Calculated properties

According to r²SCAN, beta-quartz SiO$_{2}$ (remark: doubtful) has a V/N of 13.7 A^3/atom. Experimentally, it has a volume of 13.23 Å³/atom (diffraction).
At the GGA-PBE level, Cs$_{2}$LiMnC$_{6}$N$_{6}$ (Fm-3m, no. 225) (uniaxial strain ∥ [110]: -1%) shows a density ρ of 2.612 g/cc, a mean nearest-neighbour distance of 1.616 Å, a minimum first-shell coordination distance d$_{min}$ of N of 1.177 Å, a distance from nitrogen to the furthest atom in its first coordination sphere of 1.177 Å and a mean transverse normal strain of 0.431 %.
According to PBE+D3(BJ), KSb$_{2}$NbO$_{6}$ (P4mm, no. 99) has a lowest zone-center optical phonon frequency (negative if imaginary) of -134.6 cm^-1.
At the GGA-PBEsol level, ordered Sn$_{0.5}$Ge$_{0.5}$ (Pmma, no. 51) (uniaxial strain ∥ [100]: +0.8%) shows a computed band-gap energy of 0.00 eV.